rhombohedral Al3InO6 (R32), +1% biaxial strain in the (0001) plane by PBEsol → calculated electronic band gap 3.54 eV
tetragonal Ge3Sn (P-4m2), -2% biaxial strain in the (100) plane by MACE-MPA-0 (machine-learned potential) → strain-induced change in total energy 6.909 meV/atom, mean in-plane stress (negative in compression) -2.174 GPa
ScTaO4 (Pc), at 6 GPa by PBEsol → min. optical phonon freq. at Γ (imag. as negative) 137.3 1/cm, average high-frequency dielectric constant 5.672, zero-frequency electronic refractive index (directional average) 2.382
monoclinic CrF2 (P21/c), +1.2% biaxial strain in the (100) plane by PBE+D3(BJ) → net magnetic moment μ 1.33 Bohr magnetons per atom
trigonal MoWN2 (P3m1), -4.5% biaxial strain in the (0001) plane by PBEsol → calculated electronic band gap 0.00 eV
monoclinic SnGeSi4N8 (Pm), -1.2% uniaxial strain along [100] by PBE+D3 → directional harmonic mean hole mass ⟨1/m_h*⟩⁻¹ 1.422 m0
AgI-IV, +1.5% biaxial strain in the (001) plane by PBE+D3(BJ) → strain-induced change in total energy 0.760 meV/atom, mean in-plane stress (negative in compression) 0.285 GPa
VAlS4, nanosheet by PBEsol → ΔE_f -0.80 eV/atom
α-LiFeO2-type InLiO2, +3% biaxial strain in the (001) plane by PBEsol → min. optical phonon freq. at Γ (imag. as negative) 135.4 1/cm, average high-frequency dielectric constant 4.554, zero-frequency electronic refractive index (directional average) 2.134, Δn (n_e − n_o) -0.040
tetragonal AgTiGe (I4/mmm) by PBEsol → calculated electronic band gap 0.00 eV
WTiO4 (P21/c), -1% uniaxial strain along [100] by PBE → lattice parameter a 5.550 Å, unit cell dimension b 4.833 Å, c 5.610 Å, density 7.361 g/cm^3, avg. NN distance r_NN 1.987 Å, shortest Ti nearest-neighbour distance 2.011 Å
monoclinic In2GeSiO7 (Cm) by mBJ (remark: doubtful) → directional harmonic mean hole mass ⟨1/m_h*⟩⁻¹ 2.563 m0
rhombohedral LiAgCl2 (R-3m) by PBEsol → directional harmonic mean hole mass ⟨1/m_h*⟩⁻¹ 0.964 m0
orthorhombic Sn2GeSi7 (Imm2), +4.5% shear strain between [001] and [100] by GFN1-xTB (tight binding) → strain-induced change in total energy 5.589 meV/atom, stress in shear 1.692 GPa
LiBr, sheet by revTPSS → ionization potential (IP) 7.41 eV
trigonal Li2ClBr (P3m1) by LDA → atomic volume 20.9 Å³ per atom
orthorhombic HfZr3O8 (Pmm2) by PBEsol → lattice parameter a 3.579 Å, unit cell dimension b 7.155 Å, c 5.165 Å, density 7.285 g/cm^3, avg. NN distance r_NN 2.070 Å, shortest Hf nearest-neighbour distance 2.062 Å
orthorhombic WZrSi4 (F222) by PET-MAD-S 1.6 (machine-learned potential) → incompressibility 158 GPa
trigonal Sn2PdAu (P-3m1), on the lattice of AuCuSn2 by PBE → density of states within about 0.2 eV of the Fermi energy 0.468 states/eV per atom, average v_F 8.083 10⁵ m/s
trigonal ZnMgSe2 (P3m1) by r²SCAN (remark: without LO-TO splitting) → highest-frequency Γ mode without LO–TO splitting 294 1/cm
MoSeTe, sheet, +3% biaxial strain in its plane by PBEsol → strain-induced change in total energy 21.44 meV/atom, mean in-plane stress (σ_xx + σ_yy)/2 (negative in compression) 3.358 N/m
monoclinic NbTaY2O8 (P2), at 4 GPa by PBE → lattice parameter a 5.111 Å, unit cell dimension b 5.424 Å, c 5.303 Å, density 6.587 g/cm^3, avg. NN distance r_NN 1.977 Å, shortest O nearest-neighbour distance 1.858 Å
rhombohedral Ni6CoPd (R-3m), at 20 GPa by vdW-DF-C09 → density of states within about 0.2 eV of the Fermi energy 1.538 states/eV per atom, spin polarisation of the electronic states near the Fermi level -54.43 %, maximum local spin moment 1.768 μB
trigonal InGa3N4 (P3m1) by GFN1-xTB (tight binding) → min. optical phonon freq. at Γ (imag. as negative) 58.28 1/cm
rhombohedral MgGePBi (R3m), +1.6% uniaxial strain along [1-100] by PBE+SOC (remark: doubtful) → density of states within about 0.2 eV of the Fermi energy 0.388 states/eV per atom
monoclinic MoWS2Se2 (Cm) by r2SCAN+D3(BJ) → low-frequency dielectric constant 12.2
polar orthorhombic HfO2 (Pca21) by MACE-MPA-0 (machine-learned potential) → θ_D from elastic constants 470.7 K [observed: HfO2 (P21/c): Debye temperature 484 K (polycrystal, from elastic constants, from sonic-resonance elastic moduli)]
orthorhombic Cs5Cl3Br2 (Immm) by PET-OMat-S (machine-learned potential) → min. optical phonon freq. at Γ (imag. as negative) 27.32 1/cm
rhombohedral Cu4GeP10 (R3m) by MACE-MPA-0 (machine-learned potential) → min. optical phonon freq. at Γ (imag. as negative) 75.69 1/cm
orthorhombic Nb2BiAuO6 (Pmm2), -4.5% biaxial strain in the (100) plane by PBEsol → calculated minimum direct band gap 0.798 eV
rhombohedral ZnGeN2 (R3m), +1.5% shear strain between [11-20] and [1-100] by revPBE+D3(BJ) (remark: without LO-TO splitting) → highest-frequency Γ mode without LO–TO splitting 753 1/cm [observed: unstrained ZnGeN2 (Pna21): highest zone-centre phonon 785.9 cm⁻¹ (single crystal, polarized micro-Raman)]
MgZnO2 (C2/m) by PBEsol → lattice parameter a 9.957 Å, unit cell dimension b 3.003 Å, c 5.187 Å, density 5.292 g/cm^3, avg. NN distance r_NN 2.109 Å